Calculated properties

We ran PBE on LaPb2TaO6 in No. 148 (sheared by +1.2% between the [11-20] and [0001] axes) and found that its theoretical E_gap is 2.82 eV.
We ran HSE06 on MoSn2 in No. 180 (remark: doubtful: the step to a band edge, which was taken from another method's bands, may not hold here) and found that its theoretical E_gap is 0.80 eV.
We ran GW (G0W0@PBE) on B2NP in No. 35 and found that its theoretical E_gap is 1.57 eV.
We ran PBE on LiMnAs in P4/nmm and found that its theoretical E_gap is 0.22 eV.
When cubic spinel Zn2SiO4 is calculated with HSE06@PBE, the theoretical E_gap is 4.54 eV. When Zn2SiO4 (willemite, R-3) is measured, the band gap is 5.4 eV.
We ran GW (G0W0@PBEsol) on Ge2SnTiO6 in R3m and found that its theoretical E_gap is 2.95 eV.
When NaNO2 in No. 44 is calculated with GW (G0W0@PBE), the theoretical E_gap is 6.61 eV. In the lab, it shows an optical gap of 3.22 eV (77 K, optical absorption onset).
When Mn2FeCo in Pmm2 is calculated with SCAN (remark: doubtful), the theoretical E_gap is 0.00 eV.